At the rev-vdW-DF2 level, Cu2S4SnTl2 (Ibam) shows a computed energy band gap of 0.17 eV. Experiment gives it a band gap of 1.4 eV (powder).
At the DFT-HSE06 level, CdCs2Se8Sn3 (P212121) shows a computed energy band gap of 2.33 eV. In experiments on CdCs2Se8Sn3 (P212121), the band gap is 2.16 eV (orthorhombic).
According to r2SCAN0, B6Ba2H4O13 (P21) (r²SCAN-relaxed geometry) has a computed energy band gap of 8.32 eV.
At the an optimally tuned hybrid with spin-orbit coupling level, kesterite Cu2ZnGeS4 (I-4) (on the r2SCAN structure) shows a computed energy band gap of 2.00 eV. Measurements on it find a band gap of 2.11 eV (10 K, optical transmission).
At the HSEsol level, IO7Sb5 (P21/c) shows a computed energy band gap of 3.55 eV. As measured, it has an optical gap of 3.3 eV (2MC, single crystal, 298 K, optical absorption edge).
According to B3LYP, FeMo2O8Rb (P-3m1) has a computed energy band gap of 3.87 eV.
At the MS2 level, NdTe2 (P4/nmm) (remark: 4f levels left out) shows a computed energy band gap of 0.00 eV. Experiment gives NdTe2 (P4/nmm) a band gap of 0.48 eV.
According to vdW-DF3-opt2, Na2CdGe2Se6 (Cc) has a computed energy band gap of 1.27 eV.
At the HSE06+D3 level, La10OSe14 (I41/acd) shows a computed energy band gap of 2.20 eV.
At the r2SCAN with spin-orbit coupling level, scheelite-type CaMoO4 (r²SCAN-relaxed geometry) shows a computed energy band gap of 3.80 eV. When CaMoO4 (I41/a) is measured, the band gap is 4.5 eV (tetragonal scheelite, single crystal, optical absorption).
At the r2SCAN+D3 level, BaF4Ni (Cmc21) shows a computed energy band gap of 3.22 eV.
According to r2SCANh, orthorhombic Br3CsPb (after r2SCAN+rVV10 structural relaxation) has a computed energy band gap of 2.83 eV.
At the B3LYP level, spinel CdFe2O4 (Fd-3m) (on the r2SCAN+U structure) shows a computed energy band gap of 3.30 eV. Measurements on CdFe2O4 (Fd-3m) find a band gap of 2.3 eV (n-type electrode).
At the HSEsol level, Cu12S13Sb4 tetrahedrite shows a computed energy band gap of 0.00 eV.
At the G0W0 from PBE level, HgIn2S4 thiospinel (r²SCAN-relaxed geometry) shows a computed energy band gap of 1.18 eV. Experimentally, it has a band gap of 2.0 eV (spinel).
According to HISS, Ba4Ge3S9Cl2 (P63) (on the r2SCAN+rVV10 structure) has a computed energy band gap of 4.30 eV. Measurements on it find a band gap of 2.91 eV (hexagonal).
According to LC-ωPBE, AgBiP2S6 (P-1) (on the r2SCAN+rVV10 structure) has a computed energy band gap of 6.45 eV. Experimentally, it has a band gap of 1.7 eV (powder, 295 K, diffuse reflectance).
According to vdW-DF2, In4Se3 (Pnnm) has a computed energy band gap of 0.11 eV. In experiments on it, the band gap is 0.64 eV (orthorhombic, direct).
According to B3LYP, Gd2O3 (Ia-3) (on the r2SCAN structure) has a computed energy band gap of 5.52 eV. Experiment gives it a band gap of 5.3 eV (bixbyite).
At the vdW-DF3-opt2 level, GaLiS2 (Pna21) shows a computed energy band gap of 2.91 eV. Measurements on it find a band gap of 3.93 eV (300 K, optical absorption).
At the HSEsol level, YbPO4 (I41/amd) shows a computed energy band gap of 4.67 eV.
At the CAM-B3LYP level, beta-CdO3Te (Pnma) (r²SCAN-relaxed geometry) shows a computed energy band gap of 6.79 eV. In the lab, CdO3Te (phase not stated) shows a band gap of 3.9 eV (direct).
According to DFT (LDA), CsLaO12P4 (P21) has a computed energy band gap of 5.39 eV.
According to rVV10, Na2Ti6O13 (C2/m) has a computed energy band gap of 2.94 eV. Measurements on it find a band gap of 3.5 eV (powder).